Crystal	Space group	System	experimental value	Theory	Remark	Result
ordered InSb$_{0.5}$As$_{0.5}$	#216	-	-	PBEsol	-	cell volume per atom 31.1 A^3/atom
TiPdGe	#189	-1.5% biaxial strain parallel to (0001)	-	PBE	-	lattice strain perpendicular to the (0001) planes 1.938 %
Ba$_2$Hf$_2$Se$_3$Te$_3$	#187	at p = 4 GPa	-	PBE	-	change in cell volume -9.456 %
LiNbSe3	C2/m	-	-	SevenNet-l3i5 (machine-learned potential)	doubtful: it relaxed to a cell whose proportions differ from the given one's by over 8%	Hill shear modulus 8.57 GPa; polycrystalline Young's modulus (Hill) 22.73 GPa; polycrystalline Poisson's ratio ν (Hill average) 0.326; speed of sound (longitudinal, polycrystalline) 2.661 km/s; transverse elastic wave velocity in the polycrystal 1.351 km/s; θ$_D$ from the mean sound velocity 156.7 K
CdZnSSe	#156	-	-	PBE	-	m$_e$* 0.10 mₑ
Mn$_2$FeCo$_9$	#123	-	-	PBEsol	-	density of states within about 0.4 eV of the Fermi energy 1.555 states/eV per atom; spin polarisation in the vicinity of the Fermi level -14.34 %; largest atomic spin magnetic moment 2.575 Bohr magnetons
Sr3CrN3	P63/m	-	-	SevenNet-l3i5 (machine-learned potential)	doubtful: it relaxed to a cell whose proportions differ from the given one's by over 8%	cell volume per atom 21.7 A^3/atom
LuInSi2O7	C2	-	-	HSE06@PBE	-	theoretical lowest direct band-gap energy E$_{dir}$ 5.141 eV
ferroelectric orthorhombic zirconium oxide	-	-	ZrO2 (phase not stated): electronic permittivity 4.8 (refractive index squared), refractive index 2.15 (visible)	LDA	-	softest optical mode frequency at q = 0 (negative if unstable) 129.3 cm⁻¹; mean high-frequency relative permittivity 5.511; long-wavelength index of refraction (isotropic average) 2.348
BaSrZrTiO$_6$	#47	under uniaxial strain of -2.4% in the [010] direction, other dimensions fixed	-	rigid-ion Morse (force field)	-	total energy per atom referenced to zero strain 7.834 meV per atom; stress along the uniaxial loading direction (positive for tension) -7.973 GPa
fluorite-type cobalt disilicide	-	-	formation enthalpy -24.6 kcal/mol (298 K)	PW91	-	formation energy per atom -0.40 eV atom⁻¹
ZnSe (zinc monoselenide)	#129	-3% biaxial strain parallel to (001)	unstrained ZnSe (F-43m): band gap 2.7 eV (bulk)	HSE06+D3(BJ)	-	theoretical band gap E$_g$ 2.63 eV
InGa3Al4N8	Pm	-	-	PBE	doubtful: it includes the strain energy of another functional's geometry	formation energy per atom -0.94 eV atom⁻¹
gamma-trisilicon tetranitride	-	-	Si3N4 (P63/m): volume 10.39 Å³/atom (150 K, diffraction)	MS2	-	cell volume per atom 8.2 A^3/atom
Na$_2$PbO$_2$ (sodium plumbite)	#15	-	-	rSCAN	-	m$_e$* 0.77 mₑ
ordered Mg$_{0.25}$Zn$_{0.75}$Se	#156	in the MgZn$_3$S$_4$ lattice	-	PBEsol	-	mean nearest-neighbour distance 2.338 Å; mean distance between the selenium site and the 4 closest atoms 2.352 Å